Simulation summary

## Na$_2$HgBrCl$_3$ in No. 38
PET-OMAD-S+D3(BJ) (machine-learned potential) results
Voigt–Reuss–Hill shear modulus: 11.04 GPa
polycrystalline Young's modulus (Hill): 28.12 GPa
maximum zone-centre vibrational frequency of the computational cell: 215.7 cm^-1
enthalpy of mixing ΔH$_{mix}$ from the Cmmm end members Na$_2$HgBr$_4$ and Na$_2$HgCl$_4$: -11.41 meV/atom
isotropic Poisson ratio (VRH): 0.274
longitudinal wave speed c$_L$ in a polycrystal: 2.879 km/s

## NaCuSe in No. 63, under an applied pressure of 4 GPa
r2SCAN+D3(BJ)-ATM results
V/N: 18.8 Å^3/atom
expt.: NaCuSe (P4/nmm) at ambient pressure: volume 19.11 Å³/atom (diffraction)

## Na$_4$GaICl$_4$ in No. 12
r2SCAN+rVV10 results
V/N: 24.9 Å^3/atom

## KLuO$_2$ in No. 160
DFT-r2SCAN results
crystal density: 6.625 g/cc
average nearest-neighbor distance ⟨d$_{NN}$⟩: 2.376 Å
unit-cell parameter a: 3.364 Å
unit-cell parameter c: 18.88 Å
Lu-site bond length averaged over the 6 nearest neighbours: 2.260 Å